crystal	observed	functional	mean atomic volume [Å3/atom]
CaCu5-type LaCo5	volume = 14.96 Å³/atom (diffraction)	r²SCAN	15